pentaerythritol (C5H12O4): theory against experiment

### Formation energy
| source | value | notes |
|---|---|---|
| rVV10 | -0.534 eV/atom | calculated |
| r2SCAN+rVV10 | -0.528 eV/atom | calculated |
| experiment | -920.5 kJ/mol, or -0.4543 eV/atom | formation enthalpy, combustion calorimetry |

### Lattice constant a
| source | value | notes |
|---|---|---|
| HSE06+D3 | 6.014 Å | calculated |
| r2SCAN+rVV10 | 6.019 Å | calculated |
| experiment | 6.087 Å | 15 K, diffraction |

### Volume
| source | value | notes |
|---|---|---|
| SevenNet-l3i5+D3(BJ) (machine-learned potential) | 7.177 Å³/atom | calculated |
| rVV10 | 7.326 Å³/atom | calculated |
| r2SCAN+D3(BJ) | 7.227 Å³/atom | calculated |
| HSE06+D3 | 7.252 Å³/atom | calculated |
| r2SCAN+rVV10 | 7.16 Å³/atom | calculated |
| experiment | 7.49 Å³/atom | 15 K, diffraction |

### Lattice constant c
| source | value | notes |
|---|---|---|
| HSE06+D3 | 8.422 Å | calculated |
| experiment | 8.496 Å | 15 K, diffraction |